Simulation summary

Formula; Space group; System; Functional; Remark; Result; experimental value
tetragonal Si7 Sn1; P-4m2; -; GW (G0W0 from PBE); -; calculated smallest direct gap 0.824 eV; -
orthorhombic Ag2 Ge1 O4 Pb1; I222; -; DFT-HSE06; -; "calculated smallest direct gap 2.567 eV; hole mass (harmonic mean over directions) 0.875 m_e"; -
hexagonal Cs4 K1 P2 Rb1; P-6m2; -; DFT-PBEsol; doubtful: the gap is so narrow that the bands may be crossed or inverted; calculated smallest direct gap 0.369 eV; -
rhombohedral Ga2 N4 Sc1 Y1; R3m; -; DFT-HSE06; -; calculated smallest direct gap 2.063 eV; -
trigonal Cd1 Hg1 S1 Se1; P3m1; -2.4% biaxial strain in the (0001) plane, other dimensions held; TPSS; doubtful: the gap is so narrow that the bands may be crossed or inverted; calculated smallest direct gap 0.035 eV; -
orthorhombic Mg1 S4 Ta2; Imm2; at 4 GPa; rVV10; doubtful: the gap is so narrow that the bands may be crossed or inverted; calculated smallest direct gap 0.442 eV; -
stannite Cu2HgSiTe4; -; at 3 GPa; evGW@r2SCAN; -; calculated smallest direct gap 0.730 eV; -
rhombohedral silver orthotellurate; R-3; -; evGW0@PBEsol; -; calculated smallest direct gap 1.745 eV; -
orthorhombic lanthanum yttrium oxide; Imma; +2% biaxial strain in the (100) plane, other dimensions held; DFT-HSE06; -; "calculated smallest direct gap 4.957 eV; hole mass (harmonic mean over directions) 1.138 m_e; energy relative to the unstrained cell 12.57 meV/atom; mean in-plane stress, positive in tension 6.447 GPa"; -
trigonal Cs1 In1 Mo2 O8; P-3m1; -1.2% uniaxial strain along [11-20]; DFT-HSE06; -; "calculated smallest direct gap 5.801 eV; energy relative to the unstrained cell 0.595 meV/atom; uniaxial stress, positive in tension -0.702 GPa"; -
trigonal Pb4 Se4 Te1 Zn1; P3m1; -; DFT-PBEsol; -; calculated smallest direct gap 0.955 eV; -
Mg3Sb2O8; Cmce; -; DFT-HSE06; -; calculated smallest direct gap 3.484 eV; -
tetragonal Al1 K1 Se2; I4/mcm; +2.4% biaxial strain in the (001) plane, other dimensions held; DFT-HSE06; -; "calculated smallest direct gap 3.870 eV; median energy of the optical transitions 7.209 eV; energy relative to the unstrained cell 4.643 meV/atom; mean in-plane stress, positive in tension 1.127 GPa"; -
cubic S1 Si1 Sr3; Pm-3m; -; CAM-B3LYP; -; calculated smallest direct gap 2.568 eV; -
monoclinic Ga1 N8 Sc1 Y6; P2/m; -; DFT (LDA); -; calculated smallest direct gap 0.222 eV; -
trigonal Cs2 La2 Se3 Te1; P3m1; -; evGW0@r2SCAN; -; calculated smallest direct gap 3.467 eV; -
monoclinic C4 Cl6; C2/m; at 6 GPa; DD-RSH-CAM; -; calculated smallest direct gap 6.763 eV; -
monoclinic Hg1 Mg2 S4 Zn1; Cm; -; DFT-HSE06; -; "calculated smallest direct gap 2.428 eV; median energy of the optical transitions 7.474 eV"; -
rhombohedral Cd1 H12 O9 Te1; R3; at 3 GPa; EV93; -; calculated smallest direct gap 4.954 eV; -
CsRbNa2Cd2O4; C2; -; DFT-HSE06; -; calculated smallest direct gap 2.662 eV; -
KH2PO3Se; Cm; +2.4% shear strain between [100] and [010]; DFT-r2SCAN; -; calculated smallest direct gap 4.605 eV; -
monoclinic C28 Cl14 O6; P2_1/c; -; HSEsol; -; calculated smallest direct gap 1.356 eV; -
tetragonal Bi3 O2 S3; I4/mmm; at 3 GPa; HSE06+D3; -; calculated smallest direct gap 0.595 eV; -
ZrSe2O6; P-3m1; +3% biaxial strain in the (0001) plane; DSH; -; calculated smallest direct gap 6.716 eV; -
rhombohedral La2 O12 Pb2 W2 Zn1; R-3; -; DFT-HSE06; -; calculated smallest direct gap 4.138 eV; -
trigonal Hf4 S6 Se4 Sn1; P3m1; at 0.5 GPa; HSE06+D3; -; "calculated smallest direct gap 2.106 eV; hole mass (harmonic mean over directions) 0.332 m_e"; -
B5AlP5As; P3m1; -; DFT-HSE06; -; calculated smallest direct gap 2.002 eV; -
monoclinic AgCNS; -; +2.25% shear strain between [100] and [010]; DFT-HSE06; -; calculated smallest direct gap 3.821 eV; -
epsilon-iron monosilicide; P2_13; at 4 GPa; DFT-PBEsol; doubtful: the gap is so narrow that the bands may be crossed or inverted; calculated smallest direct gap 0.152 eV; FeSi (cubic FeSi (B20), P213) at ambient pressure: smallest direct gap 0.07 eV (single crystal, 7 K, spectroscopic ellipsometry)
tetragonal Ge9 Sn1; I-4; +0.8% biaxial strain in the (001) plane; DFT-HSE06; doubtful; calculated smallest direct gap 0.387 eV; Ge0.9Sn0.1 (alloy, Fd-3m): smallest direct gap 0.53 eV (film, 59 nm, 82 K, photovoltage spectroscopy)
trigonal Cd3 Mg1 S6 Zn2; P3m1; -2% biaxial strain in the (11-20) plane; DFT-HSE06; -; "calculated smallest direct gap 2.530 eV; hole mass (harmonic mean over directions) 0.604 m_e; energy relative to the unstrained cell 5.891 meV/atom; mean in-plane stress, positive in tension -1.865 GPa"; -
monoclinic silicon; C2/m; +3.6% biaxial strain in the (010) plane; DFT-HSE06; -; "calculated smallest direct gap 1.604 eV; hole mass (harmonic mean over directions) 0.269 m_e; energy relative to the unstrained cell 33.30 meV/atom; mean in-plane stress, positive in tension 6.751 GPa"; "unstrained Si (Fd-3m): smallest direct gap 3.5 eV (single crystal, approximate); unstrained Si (phase not stated): hole mass 0.16 m_e (smallest effective mass)"